First-principles data

Compound & Space group & System & Theory & Remark & Result & experiment \\
\hline
A15 V$_3$Ge & Pm-3n & +3.38% shear strain between [001] and [110] & HSE06 & - & density of states within about 0.2 eV of the Fermi energy 0.895 states/eV per atom; energy relative to the unstrained structure 0.903 meV per atom; shear stress σ$_s$ 1.581 GPa & - \\
copper molybdenum oxide CuMoO$_4$ & Cmcm & +2.4% uniaxial strain along [100] & HLE16 & - & highest spin magnetic moment among all atomic sites 0.493 Bohr magnetons & - \\
scandium chromium iron carbide ScCrFe$_2$C & P4/mmm & - & PBEsol & - & min. optical phonon freq. at Γ (imag. as negative) 157.2 cm^-1 & - \\
niobium gallium carbide Nb$_5$Ga$_2$C$_3$ & R-3m & - & r2SCAN & - & average volume per atom 13.8 Å^3/atom & - \\
TiMnPd6 & P4/mmm & at 10 GPa & HSE06 & - & net magnetic moment μ 0.57 Bohr magnetons per atom & - \\
barium zirconium oxide BaZrO$_3$ & I4/mcm & - & GW (G0W0 from r²SCAN) & - & strong-absorption edge at α = 10 × 10⁴ cm⁻¹ 5.543 eV; power reflection coefficient at 589 nm 13.03 %; 589 nm refractive index 2.130; k (589 nm) 0.000; 193 nm refractive index 2.771; k (193 nm) 0.539 & - \\
SbInF$_6$ & R-3 & -1.5% biaxial strain in the (0001) plane & HSE06 & doubtful: it relaxed to a cell whose proportions differ from the given one's by over 8% & average volume per atom 18.3 Å^3/atom & - \\
Nb$_6$MoPd intermetallic & Pmmm & - & vdW-DF-cx & - & density of states within about 0.4 eV of the Fermi energy 0.870 states/eV per atom & - \\
rubidium lithium selenide RbLiSe & P4/nmm & -2.4% uniaxial strain along [100] & PBEsol & - & average volume per atom 25.5 Å^3/atom & - \\
Hf$_2$Zr$_6$ON & P4/mmm & P4/mmm order with 67% unlike pairs & rMS-RPBEl & doubtful: it includes the strain energy of another functional's geometry & total-energy difference E − E(ordered Fm-3m) 2.092 meV per atom & - \\
NbAg8 & I4/mmm & - & r²SCAN-L & - & formation energy 0.24 eV atom⁻¹ & - \\
MnAg$_3$ intermetallic & P4/mmm & +3.6% shear strain between [110] and [001] & AM05 & - & net magnetic moment μ 0.00 Bohr magnetons per atom & - \\
CdCr$_2$GeO$_6$ & R3 & - & DD-RSH-CAM & - & highest spin magnetic moment among all atomic sites 2.684 Bohr magnetons & - \\
Co$_2$MnGa intermetallic & P4/mmm & started as P4/mmm (form 1) & RPA@PBEsol & doubtful: it includes the strain energy of another functional's geometry & formation energy -0.17 eV atom⁻¹ & Co2MnGa (Fm-3m): formation enthalpy -120 kJ/mol, or -0.312 eV/atom (powder, 298 K, high-temperature direct synthesis calorimetry) \\
MnMoRh$_2$ intermetallic & P4/mmm & - & PBEsol & not the ground state & average volume per atom 13.7 Å^3/atom & - \\
cubic CaSiO$_3$ perovskite & Pm-3m & -0.75% biaxial strain in the (001) plane & AM05 & - & theoretical band gap 3.89 eV & - \\